First-principles data

We ran HSE06@PBE on ilmenite-type MgGeO₃ (R3̄, no. 148) and found that its calculated energy band gap is 5.74 eV. In experiments on MgGeO3 (Pbca), the optical gap is 5.68 eV (polycrystal, 295 K, diffuse reflectance).
We ran LDA on a film with its surfaces parallel to the (001) planes of MnSe (≈8 Å thick, Mn → Zn substitution at the outermost Mn sites) and found that its calculated energy band gap is 0.00 eV.
We ran r²SCAN on Cs₂TiBrICl₄(100) surface (I4mm, no. 107) (14.8 Å thick layer) and found that its calculated energy band gap is 1.56 eV.
When GaAl₂Sb₃ (Imm2, no. 44) is calculated with PBEsol, the calculated energy band gap is 0.73 eV.